Computed values

Q: What does r2SCAN+D3(BJ) give for Lu4O3Te3 (space group Cm)?
A: The calculated electronic band gap is 1.34 eV.

Task: estimate the r2SCAN+rVV10 result for Al3Ga4As7 (space group Cm, no. 8) (ordering with Cm symmetry, 43% of pairs unlike).
Answer: calculated electronic band gap 1.55 eV

Task: estimate the DFT-PBEsol result for C15 Fe2Lu (space group Fd-3m, no. 227) (FM state).
Answer: calculated electronic band gap 0.00 eV

Task: estimate the revPBE result for BiCuAg2 (space group Fm-3m, no. 225) (under an applied pressure of 8 GPa).
Answer: calculated electronic band gap 0.00 eV

Task: estimate the DFT (r2SCAN) result for SnC3 (space group P-4m2) (-0.8% uniaxial strain along [001]).
Answer: calculated electronic band gap 0.41 eV

Task: estimate the HSE06@PBE result for trirutile-type magnesium tantalate.
Answer: calculated electronic band gap 4.80 eV
Experiment gives it an optical gap of 4.28 eV (at an unstated temperature, from the absorption edge in transmission, on a single crystal).

Task: estimate the GW (G0W0 from LDA) result for rutile GeO2 (space group P42/mnm).
Answer: calculated electronic band gap 3.14 eV
In experiments on it, the band gap is 4.68 eV (rutile).

Task: estimate the revPBE result for β-nickel monoaluminide ((001) biaxial strain, ε = -1.5%).
Answer: calculated electronic band gap 0.00 eV
As measured, unstrained NiAl (CsCl structure, Pm-3m) has a band gap of 0 eV (metallic, no gap).

Task: estimate the DFT-PBE result for Cd2SnSiN4 (space group Pc) (+4.5% shear strain between [010] and [001]).
Answer: calculated electronic band gap 0.55 eV

Q: What does SCAN give for SnCd7 (space group P4/mmm, no. 123)?
A: The calculated electronic band gap is 0.00 eV.

Q: What does GW (G0W0 from PBE) give for Cd3S2Se (space group P3m1, no. 156)?
A: The calculated electronic band gap is 1.41 eV.

Task: estimate the RPBE result for PdPbBaO3 (space group Imm2, no. 44) (under an applied pressure of 2.5 GPa).
Answer: calculated electronic band gap 0.00 eV

Q: What does DFT-PBE give for Pb6S5Se (space group P-3m1, no. 164) ((0001) biaxial strain, ε = +4.5%) (remark: doubtful: the gap is so narrow that the bands may be crossed or inverted)?
A: The calculated electronic band gap is 0.13 eV.

Q: What does DFT-PBE give for Si2GeO6 (space group C2) (-3% biaxial strain in the (001) plane)?
A: The calculated electronic band gap is 4.63 eV.

Task: estimate the GW (G0W0 from PBE) result for SnPbSr2O6 (space group C2/m, no. 12).
Answer: calculated electronic band gap 1.50 eV

Task: estimate the SCAN result for W2MoO9 (space group P4/mmm) (at 8 GPa).
Answer: calculated electronic band gap 0.21 eV